DFT results

Crystal & Space group & System & Method & Remark & Result & experimental value \\
\hline
ordered Cd$_{0.5}$Hg$_{0.5}$Te & I$\bar{4}$2d, No. 122 & Ga on the Cd site (Ga$_\text{Cd}$), 1 of 8 replaced & DFT (PBEsol) & doubtful & substitution energy 0.52 eV & - \\
MgTl$_2$SnS$_4$ (magnesium thallium tin sulfide) & I$\bar{4}$2m, No. 121 & Ti on the Sn site (Ti$_\text{Sn}$), 1 of 4 replaced & DFT (PBEsol) & - & substitution energy -2.39 eV & - \\
Mg$_9$Si$_5$ (magnesium silicide) & P6$_3$/m, No. 176 & - & r²SCAN+SOC & doubtful: it includes the strain energy of another functional's geometry & energy of formation -0.13 eV per atom & - \\
intermetallic CoPt$_3$Ni$_2$ & C2/m, No. 12 & - & r²SCAN+rVV10 & - & calculated band gap 0.00 eV & - \\
intermetallic Mg$_6$Ga$_5$Al (001) & Immm, No. 71 & 12.8 Å slab & DFT (PBEsol) & - & work function 3.84 eV & - \\
Ba$_2$SrS$_3$ (barium strontium sulfide) & P$\bar{3}$m1, No. 164 & (10$\bar{1}$0) surface plane, 11.4 Å slab & HLE17 & - & electron affinity 2.54 eV & - \\
Ba$_3$In$_2$O$_6$ (barium indium oxide) & I4/mmm, No. 139 & Sr on the Ba site (Sr$_\text{Ba}$) (22-fold site), 1 of 9 replaced & DFT (r2SCAN) & - & calculated widest gap near the Fermi level 1.353 eV; calculated gap between filled and empty levels 1.353 eV & undoped Ba3In2O6 (tetragonal, I4/mmm): band gap 2.8 eV (powder) \\
TiMo4S8Se2 & Cm & sheet, 1 layer & r²SCAN+D3(BJ) & doubtful & ionization potential 5.90 eV & - \\